Simulation summary

Within DFT (r2SCAN), YAlO3 (R32) is found to have a lattice constant a of 5.349 Å and a cell parameter along the c axis of 13.77 Å.
When undoped Si (Fd-3m) is measured, the band gap is 1.1 eV (bulk). Within PW91, a phosphorus substitutional in Si (R-3m) (doped with 3.12% phosphorus and biaxially strained by -2% in the (111) plane) is found to have a computed width of the largest electronic gap close to EF of 0.333 eV and a computed energy gap between occupied and unoccupied states of 0.000 eV.
Tin at the gallium position in InGaZnO4 (R3m) (1 of 4 replaced) was studied in DFT (r2SCAN), where its lattice constant a equals 3.357 Å, its cell parameter along the c axis equals 25.99 Å, its mean dopant-site bond length (CN = 5) equals 2.031 Å and its change in average atomic volume equals 3.711 %.
A neutral antimony antisite on the sulfur site (next to 1 Bi and 2 Sb) in a sheet of BiSbS3 (20-site supercell, all Δμ = 0 relative to the elemental phases) was studied in AM05 (remark: doubtful: it includes the strain energy of another functional's geometry), where its formation energy equals 1.28 eV.
Within WC, a two-dimensional structure of Mn2AsPS6 is found to have a net magnetic moment μ of 0.40 μB/atom.
The (0 1 0) face of Ni3In2Sb2 (Cm) (d_slab = 6.1 Å) was studied in DFT (LDA), where its computed Eg equals 0.00 eV.
A sheet of Hf3VSe8 (C2/m) (2 layers) was studied in r2SCAN+rVV10 (remark: doubtful), where its vacuum work function equals 5.48 eV.
SrMn2P2 (P-3m1) was studied in DFT (LDA), where its net magnetic moment μ equals 0.60 μB/atom.
The (0 1 0) face of CoNiGe2 (Pmn21) (d_slab = 21.3 Å) was studied in RPBE (remark: doubtful: it includes the strain energy of another functional's geometry), where its surface energy γ equals 1.85 J m⁻².
Measurements on the (110) surface of ZnS (F-43m) find an ionisation energy of 7.5 eV ((110) face, photoemission). Within PBEsol+D3, the (110) surface of zinc-blende ZnS (F-43m) (9.5 Å film) is found to have an ionization potential (IP) of 6.03 eV.
O substituting for N (next to 5 Mo and 1 W) in WMo3N4 (Fmm2) (1 in 12) was studied in DFT (r2SCAN) (remark: doubtful: it includes the strain energy of another functional's geometry), where its energy of substitution equals -0.41 eV.
Within DFT (r2SCAN), a neutral Zn-on-In antisite (5-fold site) in CdZn2In2O6 (R3m) (44-atom cell, from the pure elements) is found to have a formation energy of 1.24 eV.
Within DFT (LDA), the (0 0 1) face of Sr2CuO4 (I4/mmm) (d_slab = 6.0 Å) (remark: doubtful) is found to have a surface energy γ of 0.72 J m⁻².
SnSi4Ge5 (Cm) was studied in optB88-vdW, where its computed width of the largest electronic gap close to EF equals 0.388 eV and its computed energy gap between occupied and unoccupied states equals 0.388 eV.
The (10-10) face of alpha-NaS (P-62m) (d_slab = 4.4 Å) was studied in HSE06@PBE, where its computed Eg equals 2.25 eV.
Within DFT (r2SCAN), a two-dimensional structure of In3GaSe3S is found to have a lattice constant a of 3.912 Å, a lattice parameter b of 6.807 Å and a thickness between the outermost atoms of 5.348 Å.